First-principles data

[r²SCAN] tetragonal Zn2TiO4, zinc-site cobalt (6-fold site), substitution level 1/8: total spin moment per cell = 3 Bohr magnetons, maximum spin magnetic moment on a single atom = 2.619 Bohr magnetons
[HSE] Co2HfSi2 (I4/mmm), cobalt-site silver, substitution level 1/10: energy of substitution = 2.66 eV
[r²SCAN] pseudo-hollandite TlCr5Se8, neutral selenium vacancy (site 4 of 4), 28 atoms per supercell: average displacement of first-nearest-neighbor atoms away from the defect site = 0.120 Å, max. displacement of host atoms = 0.601 Å
[HSE06+D3] YSiTe3 (P-31m), sheet, 2 layers: energy of cleavage = 0.19 J/m^2
[HSE] InGa4As4Sb (Cm): unit-cell parameter a = 13.75 Å, cell parameter along the b axis = 4.141 Å, cell length c = 10.15 Å, theoretical density = 5.385 g/cm³, ⟨dNN⟩ = 2.493 Å, interaxial angle β in the conventional cell = 119.6 degrees
[r²SCAN+SOC] La6GeSe5 (C2/m), (010)-oriented surface, 12.8 Å thick (remark: doubtful: it includes the strain energy of another functional's geometry): surface energy σ = 0.87 J/m^2
[HSE] La2RhSe (R-3m): calculated VBM–CBM gap = 0.00 eV
[MS0] MgLaZn2In (I-4m2), (100)-oriented surface, 6.6 Å thick (remark: doubtful): electronic density of states near the Fermi level (within about 0.2 eV) = 0.793 states/eV per atom
[r²SCAN] KAuTe (P6_3/mmc), gold-site lead, doped with 25% lead: unit-cell parameter a = 4.741 Å, cell length c = 10.63 Å, average distance from the dopant site to its 3 nearest neighbors = 3.058 Å, ΔV/V (per-atom volumes) = 9.864 %
[HSE] orthorhombic perovskite YGaO3, oxygen-site carbon (4-fold site), substitution level 1/24: calculated largest energy gap near the Fermi level = 2.522 eV, calculated energy of the lowest unoccupied state relative to the highest occupied state = 2.522 eV, total spin moment per cell = 2 Bohr magnetons, maximum spin magnetic moment on a single atom = 1.095 Bohr magnetons
[MACE-MPA-0+D3(BJ) (machine-learned potential)] BaNb2O6 (Pbam): bulk modulus = 119 GPa
[CAM-B3LYP] ZnMoO4 (P2_1/c), molybdenum-site vanadium, substitution level 1/4 (remark: doubtful): calculated largest energy gap near the Fermi level = 5.498 eV; vs measured: undoped ZnMoO4 (P2/c): band gap = 3.17 eV (powder, diffuse reflectance)
[r²SCAN] Mg2Y3 (P4/mmm), (110)-oriented surface, 10.4 Å thick: electronic density of states near the Fermi level (within about 0.2 eV) = 1.262 states/eV per atom
[HSE] Cd5ZnSTe5 (Pmm2), neutral cadmium vacancy (site 2 of 5), 24-atom simulation cell, with respect to the elemental phases (remark: doubtful: it includes the strain energy of another functional's geometry): ΔEf = 3.46 eV
[r²SCAN] AgNiO2 (C2/m), (100)-oriented surface, 10.4 Å thick: ⟨dNN⟩ = 1.911 Å, slab thickness between the outermost nuclei = 9.202 Å, minimum nearest-neighbour distance = 1.836 Å
[GGA-PBEsol] Pt5PbSi (P4/mmm), neutral interstitial lead, 28-atom simulation cell, with respect to the elemental phases: ΔEf = 4.04 eV
[MACE-MPA-0 (machine-learned potential)] La4CuZn (P4/mmm): lowest optical phonon frequency at Γ (imaginary shown as negative) = 35.72 cm⁻¹
[MACE-MPA-0 (machine-learned potential)] Hf2RuSi2 (P4/mbm): mean atomic volume = 16.2 Å^3/atom
[GGA-PBEsol] Mg3Ge2 (P43212): mean atomic volume = 19.6 Å^3/atom
[PET-OMat-S (machine-learned potential)] Ta2Nb4As3P3 (Cm), niobium-site tungsten (site 1 of 4), substitution level 1/12: energy of substitution = 1.36 eV
[LAK] scheelite-type LuVO4 (I41/a): harmonic average of the effective mass of holes over crystal directions = 2.197 m0
[LDA (VWN)] Ta2WSnS8 (P1): electronic density of states near the Fermi level (within about 0.4 eV) = 0.379 states/eV per atom
[PET-OMAD-S (machine-learned potential)] BaRh3Ge2 (P6/mmm), barium-site lanthanum, substitution level 1/6: energy of substitution = -1.21 eV
[PET-OMat-S (machine-learned potential)] Ti4Co5Cu (P4/mmm): lowest optical phonon frequency at Γ (imaginary shown as negative) = 69.83 cm⁻¹
[HSE] LaPd4Al (Cmmm), lanthanum-site barium, substitution level 1/6: electronic density of states near the Fermi level (within about 0.4 eV) = 0.260 states/eV per atom
[GGA-PBEsol] ordered Hf1.75Ti1.25N4 (Pm): harmonic average of the effective mass of holes over crystal directions = 0.806 m0, highest zone-center phonon frequency of the computed cell = 800.7 cm⁻¹
[HSE] α-rhombohedral B, (10-11)-oriented surface, 8.0 Å thick (remark: doubtful: it includes the strain energy of another functional's geometry): surface energy σ = 2.64 J/m^2
[r²SCAN] Sc4Ru3Si (P4/mmm), (110)-oriented surface, 11.4 Å thick: electronic density of states near the Fermi level (within about 0.2 eV) = 0.554 states/eV per atom
[TPSS] orthorhombic Mo2C, carbon-site silicon, substitution level 1/8: electronic density of states near the Fermi level (within about 0.4 eV) = 0.606 states/eV per atom
[GGA-PBEsol] Ti6CoNi2Pd3 (Cmmm): mean atomic volume = 13.9 Å^3/atom
[rev-vdW-DF2] Mo4S6TeSe (P1): harmonic average of the effective mass of holes over crystal directions = 0.905 m0, mixing energy relative to Mo2S3Te and Mo2S3Se in the Cm structure = 0.463 meV per atom
[PBEsol+DMFT] ScV2B6 (P6/mmm): maximum long-time d-shell magnetic moment in the paramagnetic phase = 0.163 Bohr magnetons, highest instantaneous on-site magnetic moment of the d electrons = 1.781 Bohr magnetons, quasiparticle mass renormalization = 1.198